Compound, Space group, Case, Functional, Remark, Result, expt.
Fe₂Ni, P-3m1, "(10-10) surface, 10.5 Å film", PBE, -, work function φ 4.22 eV, -
NiFe, Pmma, "(001) surface, 8.6 Å film", EAM (force field), -, specific surface energy 1.57 J m-2, -
hcp Li, P63/mmc, "(0001) surface, 5.1 Å film", RPBE, -, work function φ 2.83 eV, Li (Im-3m): work function = 2.9 eV
WSTe, P-6m2, "neutral missing S atom (v_S), under -1.2% of biaxial strain in the (0001) plane, 24-atom cell", PBE+D3(BJ), -, theoretical E_LUMO − E_HOMO 0.000 eV, -
InPbTe₂, R-3m, "substitutional Cl impurity at the Te site (Cl_Te), 7.14% Cl", LDA, -, D(E) averaged from about 0.4 eV below to about 0.4 eV above E_F 0.413 states/eV per atom, -
CsCl-type LaHg, Pm-3m, "neutral missing Hg atom (v_Hg), 32-atom cell", PBE, doubtful, D(E) averaged from about 0.4 eV below to about 0.4 eV above E_F 1.195 states/eV per atom, -
Fe2P-type Pt₂Ge, P-62m, "(10-10) surface, 11.7 Å film", SCAN, -, D(E) averaged from about 0.2 eV below to about 0.2 eV above E_F 0.285 states/eV per atom, -
ZrSnSe₄, P2/m, "substitutional Sb impurity at the Se site (Sb_Se) (next to 2 Sn and 1 Zr), 1 in 16", PBE+D3(BJ), -, substitutional energy 1.20 eV, -
In₂Sn, C2/m, "(010) surface, 5.0 Å film", PET-MAD-S 1.6 (machine-learned potential), -, specific surface energy 0.39 J m-2, -
GeSi₂N₄, R3m, "substitutional C impurity at the N site (C_N) (site 1 of 4), 1 in 16", PBEsol, -, a-axis lattice constant 5.591 angstrom; lattice parameter c 13.81 angstrom; mean distance between the dopant and its 4 nearest neighbours 1.924 angstrom; relative change in volume per atom 1.052 %, -
WC-type niobium(III) nitride, -, "(11-20) surface, 4.4 Å film", PBEsol, -, work function φ 3.90 eV, NbN (phase not stated): work function = 3.92 eV
Al4Sb2AsP, P-42m, -, PET-OMat-S (machine-learned potential), -, formation energy per atom -0.30 eV per atom, -
perovskite YTiO3, Pnma, "(100) surface, 11.4 Å film", PBE, -, theoretical VBM–CBM gap 0.00 eV, "bulk YTiO3 (perovskite, Pnma): band gap = 1.0 eV (Mott insulator)"
Bi₂O₂Te (bismuth oxytelluride), I4/mmm, "(101) surface, 11.5 Å film", PBEsol, -, ionisation energy 4.02 eV, -
gamma-aluminum trihydride, -, "neutral Cu interstitial (Cuᵢ), 48-atom cell, H-rich", PBE, -, defect formation enthalpy ΔH_f 2.46 eV, -
LiInTe₂ (lithium indium ditelluride), P3m1, -, PBEsol, -, a-axis lattice constant 4.504 angstrom; lattice parameter c 7.275 angstrom, -
BaSrTi₂O₆ (BST 50/50), Cm, -, PBEsol, -, a-axis lattice constant 5.578 angstrom; b 5.569 angstrom; lattice parameter c 7.875 angstrom, -
SnPbSi₄Ge₆, C2, -, GFN1-xTB (tight binding), -, Hill shear modulus 28.84 GPa; E_Hill 75.94 GPa; Γ-point frequency of the computational cell's topmost phonon branch 437.1 cm-1, -
rock-salt baria, -, "(110) surface, 11.7 Å film", r2SCAN+D3(BJ), -, conduction band minimum below the vacuum level 0.73 eV, BaO (Fm-3m): electron affinity = 0.57 eV
RuCoSi, P-62m, -, PET-OMat-S (machine-learned potential), -, Hill shear modulus 42.96 GPa; E_Hill 120.8 GPa; elastic stiffness coefficient c11 264.2 GPa; elastic stiffness coefficient c12 222.0 GPa; elastic stiffness coefficient c13 187.7 GPa; elastic stiffness coefficient c33 230.0 GPa, -
smithsonite (ZnCO3), R-3c, -, LDA, -, average electron effective mass 0.70 mₑ, -
Na₂SiO₃ (disodium metasilicate), Cmc2₁, -, GW (G0W0@PBE), -, theoretical VBM–CBM gap 6.76 eV, -
GeCo, Pm-3m, -, PBE, -, volume 12.6 A^3/atom, -
CdS, -, "(11-20) film, about 8 Å thick, with Te for the outermost S", PBE, -, conduction band minimum below the vacuum level 3.56 eV, -
NbMoSSe3, P3m1, -, r2SCAN+D3(BJ), -, a-axis lattice constant 3.349 angstrom; lattice parameter c 12.71 angstrom, -
ZrPtSi, F-43m, -, PBE, doubtful: it includes the strain energy of another functional's geometry, formation energy per atom -1.02 eV per atom, -
SrPbHfTiO6, Pmmm, -, PBEsol, -, Pb–neighbour distance averaged over the 12 closest atoms 2.846 angstrom, -
Rb₂Hf₂O₅, P4/mmm, "neutral missing Hf atom (v_Hf), 36-atom cell", PW91, "doubtful: the moment doesn't fit the electron count, so bands are partly filled on this k-mesh", net μ_spin per cell 2.894 μB; largest on-site spin moment 0.330 μB, -
CdSiO₃ (cadmium metasilicate), C2/m, "(100) surface, 13.5 Å film", PBE, -, conduction band minimum below the vacuum level 4.86 eV, -
C49 TiSi2, Cmcm, "(001) surface, 5.3 Å film", r2SCAN+rVV10, -, D(E) averaged from about 0.2 eV below to about 0.2 eV above E_F 0.424 states/eV per atom, -
TaMoSe₄, Cm, "two-dimensional (2D) nanosheet, 2 layers", optB88-vdW, -, cleavage energy E_cl 0.45 J m-2, -
alpha-cristobalite-like carbon dioxide, -, "substitutional Sb impurity at the C site (Sb_C), 25% Sb", r2SCAN, -, net μ_spin per cell 1 μB; largest on-site spin moment 0.238 μB, -